DFT results

Compound; Symmetry; Case; expt.; Functional; Remark; Result
Rb3TaO4; Pnma; gap: HSE06, wavelength: 420, thickness: 500; -; r²SCAN+rVV10 with independent particles and HSE06's gap, where absorption reaches 1 per μm; 0.70 eV above the gap; photon energy at which absorption reaches 1 per μm 5.94 eV
orthorhombic YIrGe; Pnma; -; -; r²SCAN; -; "spin polarisation of the current, negative for the minority spin 0.0 %; lowest plasma frequency of any direction 2.11 eV; highest plasma frequency of any direction 2.92 eV; resistivity times mean free path 29.8 10⁻¹⁶ Ω m²; resistivity times mean free path, along the best axis 23.1 10⁻¹⁶ Ω m²; resistivity times mean free path, along the worst axis 40.4 10⁻¹⁶ Ω m²"
tetragonal Li2AlSn; P4/mmm; -; -; r²SCAN; -; net magnetic moment 0.0 μB/atom
PbSb2O6-type calcium metaantimonate; -; -; volume = 13.27 Å³/atom (294 K, diffraction); r²SCAN; -; volume 13 Å³/atom